First-principles data

## (100)-oriented HfCoNiSi2 surface in I-4m2, #119, d_slab = 7.4 Å
SevenNet-0 (machine-learned potential) results
surface energy: 1.91 J/m2

## (11-20)-oriented MgZn3S2Se2 surface in P3m1, #156, d_slab = 9.8 Å
TPSS results
E_vac − E_VBM: 5.87 eV

## InGa5P3As3 in P31m, (10-10) surface, 6.0 Å film
PW91 results
electron affinity: 4.53 eV

## (010)-oriented CrB-type ZrNi surface, d_slab = 4.9 Å
PBEsol results
E_vac − EF: 3.53 eV

## GaAl2P3 in Imm2, #44, As_{P} (next to 2 Al and 2 Ga), substituted fraction x = 1/15
PBEsol results
substitution energy E_sub: 0.26 eV

## HfTi2NiSi4 in Pm, #6
PET-OMat-S (machine-learned potential) results
G_Hill: 47.76 GPa
E_Hill: 125.9 GPa
maximum zone-centre vibrational frequency of the computational cell: 455.4 1/cm
Ti3NiSi4–Hf3NiSi4 mixing energy (Pm endmembers as reference): 30.25 meV/atom
ν (Hill average): 0.318
polycrystalline longitudinal sound velocity: 5.453 km/s

## CaAsTe3 in R-3, #148, freestanding sheet, 3-layer stack
PBE+D3(BJ) results
electron affinity: 4.81 eV

## La2GeBr2 in R-3m, #166, freestanding sheet, 1-layer-thick film
r²SCAN+D3(BJ) results
electron affinity: 4.22 eV

## Au2Ag7In3 in Amm2, #38
PBEsol results
density ρ: 11.40 g/cm³
mean distance to the closest neighbouring atom: 2.868 angstrom
unit-cell parameter a: 9.297 angstrom
cell parameter along the b axis: 2.981 angstrom
c lattice constant: 15.69 angstrom
mean separation ⟨d⟩ between indium and its 12 closest neighbors: 2.973 angstrom

## HfTaC2 in P4/mmm, #123, neutral Hf_{Ta}, supercell size: 32 atoms, reference: pure elements
r2SCAN results
defect formation enthalpy ΔHf: -1.03 eV

## (100)-oriented Ni2Cu3 surface in C2/m, #12, d_slab = 7.2 Å
PBEsol results
E_vac − EF: 4.91 eV

## (11-20)-oriented LiScTe2 surface in R3m, #160, d_slab = 6.9 Å
HSE06 results
calculated band gap: 1.96 eV

## rock-salt YSb in Fm-3m, (001) surface, 12.2 Å film
PBEsol results
surface energy: 0.64 J/m2

## CsSb2S4 in P-1, #2
vdW-DF-cx results
calculated widest gap in the density of states around EF: 1.404 eV
calculated gap between the highest occupied and lowest unoccupied levels: 1.404 eV
observed: band gap 2.05 eV (experimental gap quoted from McCarthy and Kanatzidis)

## K2TaNbO6 in Pm, #6, neutral Vac_{O} (site 1 of 5), supercell size: 30 atoms, reference: pure elements
PBE results
remark: doubtful: it includes the strain energy of another functional's geometry
defect formation enthalpy ΔHf: 5.36 eV

## Fe6Ni2As3P in Pm, #6
MACE-MPA-0 (machine-learned potential) results
G_Hill: 42.22 GPa
E_Hill: 114.6 GPa
maximum zone-centre vibrational frequency of the computational cell: 326.1 1/cm
Fe3NiP2–Fe3NiAs2 mixing energy (Pmn21 endmembers as reference): -6.518 meV/atom
ν (Hill average): 0.357
polycrystalline longitudinal sound velocity: 4.870 km/s